Within r2SCAN meta-GGA, the Al10 Re2 Th1 (011) surface (Cmcm, no. 63) is found to have a work function φ of 4.11 eV.
natrotantite (Na$_{2}$Ta$_{4}$O$_{11}$) was studied in r2SCAN meta-GGA, where its volume per atom equals 12.0 Å3/atom. In the lab, Na2Ta4O11 (R-3c) shows a volume of 11.99 Å³/atom (diffraction).
1T-SiTe$_{2}$ was studied in r2SCAN+D4, where its density equals 5.58 g/cm³, its energy relative to the most stable decomposition products equals 131 meV atom⁻¹ and its total DOS at the Fermi energy equals 0.49 per eV per atom. When SiTe2 (CdI2 type, P-3m1) is measured, the density is 4.39 g/cm³ (pycnometry).
chalcopyrite AgInTe$_{2}$ (110) was studied in r2SCAN+rVV10, where its E$_{surf}$ equals 0.39 J m⁻².
Within r2SCAN+rVV10, PbSi$_{3}$ (P$\bar{4}$m2) is found to have a width of the photon-energy range with indefinite permittivity of 0.00 eV, a C* value in CIELAB colour space of 1, a CIE 1976 lightness (L*) of 74, a CIELAB red–green component of 0.00, a yellowness (b*) of -1 and an α$_{sol}$ (flat surface) of 56 %.
Within DFT (PBEsol), fluorite-type CoSi$_{2}$ (wavelength: 633, thickness: 10) is found to have a yellowness (b*) of -15, a C* value in CIELAB colour space of 15, an α$_{sol}$ (flat surface) of 43 %, a luminous transmittance in daylight (10 nm film) of 50 %, a width of the photon-energy range with indefinite permittivity of 0.00 eV and a variation of reflectance R with polarisation at 633 nm of 0 points.
BiIn$_{3}$Te$_{2}$ (P3m1) was studied in r2SCAN+rVV10, where its magnetic moment equals 0.00 μB per atom.
Within r2SCAN meta-GGA, Ru3Al2Si (Immm) is found to have a density of 8.30 g/cm³, an energy relative to the most stable decomposition products of -2 meV atom⁻¹, a cohesive energy (E$_{coh}$) of 5.88 eV atom⁻¹ and a total DOS at the Fermi energy of 0.56 per eV per atom.